DFT results

formula; space group; case; method; remark; result; measured
L10 NiFe; P4/mmm, #123; -; vdW-DF-C09; -; "N(E) within ~0.2 eV of EF 0.637 states/eV per atom; mean Fermi velocity ⟨vF⟩ 4.631 10⁵ m/s; spin polarization ratio near the Fermi energy -44.55 %; largest single-site spin moment (m_max) 2.601 μ_B"; NiFe (alloy, Fm-3m): ordered moment = 2.6 μB (for Fe, neutron diffuse scattering)
Ta2SSe3; P3m1; -; vdW-DF-C09; -; N(E) within ~0.2 eV of EF 0.788 states/eV per atom; -
tetragonal WS2 (tungsten(IV) sulfide); P42/mnm, #136; -; GFN1-xTB (tight binding); -; N(E) within ~0.2 eV of EF 0.284 states/eV per atom; -
wurtzite indium monobismuthide; -; -; revPBE; doubtful; N(E) within ~0.2 eV of EF 0.055 states/eV per atom; -
hexagonal TiN (titanium(III) nitride); P63/mmc, #194; +2% uniaxial strain along [11-20]; r2SCAN; -; N(E) within ~0.2 eV of EF 0.479 states/eV per atom; -
rhombohedral VMoC2; R-3m, #166; -; r²SCAN+rVV10; -; "N(E) within ~0.2 eV of EF 0.526 states/eV per atom; mean Fermi velocity ⟨vF⟩ 5.487 10⁵ m/s"; -
Ti4Cr2AlSn; R-3m; -; vdW-DF-C09; -; N(E) within ~0.2 eV of EF 0.507 states/eV per atom; -
tetragonal SmRuSi; P4/nmm, #129; +2.4% biaxial strain in the (001) plane, other dimensions held; PBEsol; -; "N(E) within ~0.2 eV of EF 3.751 states/eV per atom; spin polarization ratio near the Fermi energy 92.24 %; largest single-site spin moment (m_max) 5.502 μ_B; E_strain 16.08 meV atom⁻¹; average in-plane stress (tensile positive) 5.498 GPa"; -
tetragonal Ta3W2Pt5; P4/mmm, #123; -1.5% biaxial strain in the (001) plane; PBE+rVV10L; -; "N(E) within ~0.2 eV of EF 0.702 states/eV per atom; E_strain 10.71 meV atom⁻¹; average in-plane stress (tensile positive) -7.081 GPa"; -
Rh3AgB4; Pmm2; +1.5% uniaxial strain along [001]; PBE; -; N(E) within ~0.2 eV of EF 0.625 states/eV per atom; -
hexagonal Au2Bi; P63/mmc, #194; -; PBEsol; -; N(E) within ~0.2 eV of EF 0.357 states/eV per atom; -
trigonal CdCuS2; P3m1, #156; -; AM05; -; "N(E) within ~0.2 eV of EF 0.553 states/eV per atom; mean Fermi velocity ⟨vF⟩ 3.545 10⁵ m/s; G_Hill 14.80 GPa; isotropic Young's modulus in the Voigt–Reuss–Hill (VRH) scheme 41.32 GPa; C11 82.16 GPa; C12 53.56 GPa"; -
hexagonal Ir6GeSi2; P-62m, #189; -; SCAN; -; N(E) within ~0.2 eV of EF 0.886 states/eV per atom; -
famatinite Cu3SbS4; -; -; TPSS; -; N(E) within ~0.2 eV of EF 0.175 states/eV per atom; -
orthorhombic Ni3Pd3Sn2; Pmm2, #25; -; r2SCAN; -; N(E) within ~0.2 eV of EF 0.535 states/eV per atom; -
hexagonal CaCu5; P6/mmm, #191; -; PBE; -; N(E) within ~0.2 eV of EF 0.422 states/eV per atom; -